crystal & space group & system & measured & method & remark & result \\
\hline
CsKAg2ZrS4 & P2 & +2.4% biaxial strain in the (010) plane, other dimensions held & - & PET-OMat-S (machine-learned potential) & - & energy relative to the unstrained cell 4.718 meV/atom; mean in-plane stress, positive in tension 1.039 GPa \\
Sn$_2$Si$_3$C$_4$Ge & R3m, No. 160 & - & - & DFT (LDA) & - & density of states within about 0.2 eV of the Fermi level 0.116 states/eV per atom \\
Na$_2$HfF$_6$ & P$\bar{3}$1m, No. 162 & - & - & DFT-PBEsol & - & lowest optical phonon at the zone centre (negative if imaginary) 78.18 cm⁻¹; mean electronic relative permittivity 2.075; long-wavelength refractive index (mean over directions) 1.440; birefringence (extraordinary less ordinary index) 0.006 \\
Pt2Pd3 & I4/mmm & +0.5% biaxial strain in the (110) plane & - & DFT-r2SCAN & - & lowest optical phonon at the zone centre (negative if imaginary) 61.14 cm⁻¹ \\
1T-HfSe$_2$ & - & uniaxial ε_[11$\bar{2}$0] = -2.4%, ε$_⊥$ = 0 & - & PET-OMAD-S+D3(BJ) (machine-learned potential) & without LO-TO splitting & highest zone-center phonon frequency 230 cm⁻¹ \\
Cd$_5$HgTe$_6$ & P31m, No. 157 & - & - & r2SCAN0 & - & calculated band gap 2.22 eV \\
Sc$_2$GaN$_3$ & Pmmm, No. 47 & - & - & DFT-r2SCAN & - & formation energy -1.48 eV per atom \\
CuIn$_3$Sb$_2$Te$_2$ & P$\bar{4}$m2, No. 115 & -2% uniaxial strain parallel to [100] & - & HISS & - & volume 32.0 Å³ per atom \\
Pb$_4$SSe$_2$Te & P4/mmm, No. 123 & - & - & PET-OMat-S (machine-learned potential) & - & bulk modulus 42 GPa \\
In$_3$AlN$_4$ & P$\bar{4}$3m, No. 215 & under biaxial strain of +1% in the (001) plane & - & mTASK & - & calculated band gap 1.27 eV \\
SrSiO3 & Pm-3m & at 10 GPa & SrSiO3 (C2/c) at ambient pressure: volume 14.87 Å³/atom (293 K, diffraction) & BLYP & - & volume 9.9 Å³ per atom \\
ZnGa4P4S & R3m & - & - & DFT-HSE06 & - & formation energy -0.60 eV per atom \\
Y6NbO12 & R-3 & - & - & MS-PBEl & - & volume 13.8 Å³ per atom \\
NbIn$_2$ & P4/mmm, No. 123 & - & - & PET-MAD-S 1.6 (machine-learned potential) & - & formation energy -0.11 eV per atom \\
AgZn$_2$InS$_4$ & I$\bar{4}$2m, No. 121 & - & - & DFT-r2SCAN & - & lattice constant a 5.587 Å; lattice constant c 11.24 Å; density 4.561 g/cm³; mean distance to the nearest neighbour 2.389 Å \\
LaYPtCu & Amm2, No. 38 & keeping the LaYPtPd lattice & - & DFT-r2SCAN & - & mean distance to the nearest neighbour 2.909 Å; mean distance from the Cu site to its 9 nearest neighbours 2.999 Å \\
rutile VO2 & P42/mnm & +0.75% biaxial strain in the (110) plane & - & DFT-r2SCAN & - & lowest optical phonon at the zone centre (negative if imaginary) -309.6 cm⁻¹ \\
Rb$_3$AgI$_4$ & Cmmm, No. 65 & - & - & DFT-r2SCAN & - & density 3.973 g/cm³; mean distance to the nearest neighbour 3.280 Å; lattice constant a 9.969 Å; lattice constant b 14.05 Å; lattice constant c 5.204 Å; mean distance from the Ag site to its 6 nearest neighbours 3.318 Å \\
Mn$_2$FeSn & F$\bar{4}$3m, No. 216 & - & - & DFT (LDA) & doubtful & density of states within about 0.2 eV of the Fermi level 0.485 states/eV per atom; mean Fermi velocity 1.773 10⁵ m/s; spin polarisation near the Fermi level 69.51 %; largest spin moment on one atom 2.468 μB \\
Sc$_4$InGaC$_2$ & P$\bar{6}$m2, No. 187 & - & - & SevenNet-l3i5 (machine-learned potential) & - & shear modulus (Hill average) 46.16 GPa; Young's modulus (Hill average) 117.2 GPa; elastic constant C11 152.2 GPa; elastic constant C12 54.19 GPa; elastic constant C13 58.41 GPa; elastic constant C33 120.9 GPa \\
B2 RuHf & Pm-3m & - & a = 3.233 Å (diffraction) & DFT-r2SCAN & - & lattice constant a 3.226 Å; density 13.83 g/cm³; mean distance to the nearest neighbour 2.794 Å; mean distance from Hf to its 8 nearest neighbours 2.794 Å \\
Ti$_3$InN & Pm$\bar{3}$m, No. 221 & +1.5% uniaxial strain parallel to [001] & - & MACE-MPA-0 (machine-learned potential) & without LO-TO splitting & highest zone-center phonon frequency 366 cm⁻¹ \\
ScInN$_2$ & P3m1, No. 156 & - & - & DFT-HSE06 & - & calculated band gap 2.44 eV \\
Hf2NiAu & P4mm & - & - & DFT-HSE06 & doubtful: it includes the strain energy of another functional's geometry & formation energy -0.40 eV per atom \\
B20 RuGe & P213 & +2% uniaxial strain along [111] & - & DFT-r2SCAN & - & lowest optical phonon at the zone centre (negative if imaginary) 116.8 cm⁻¹ \\
Lu$_2$RuNi$_3$ & R$\bar{3}$m, No. 166 & - & - & DFT-PBEsol & - & formation energy -0.44 eV per atom \\
Ag$_2$Ga$_2$S$_3$Te & C2, No. 5 & +3% biaxial strain parallel to (001), zero out-of-plane strain & - & DFT-PBEsol & - & energy relative to the unstrained cell 16.33 meV/atom; mean in-plane stress, positive in tension 3.588 GPa \\
ScGaN$_2$ & P3m1, No. 156 & -3% uniaxial strain parallel to [1$\bar{1}$00] & - & PET-MAD-S 1.6 (machine-learned potential) & - & energy relative to the unstrained cell 6.531 meV/atom; uniaxial stress, positive in tension -5.313 GPa \\
Cu2ZnSnS4 & I-4 & - & volume 20.02 Å³/atom (293 K, diffraction) & DFT-r2SCAN & - & volume 19.8 Å³ per atom \\
BaAg2SiS2Te2 & C2 & - & - & DFT-PBEsol & without LO-TO splitting & highest zone-center phonon frequency 517 cm⁻¹ \\
CsNa2H3 & Immm & - & - & DFT-PBEsol & - & transverse speed of sound in a polycrystal 2.099 km/s; elastic Debye temperature 258.7 K \\
PtAgCu & P3m1, No. 156 & - & - & DFT (LDA) & - & volume 14.0 Å³ per atom \\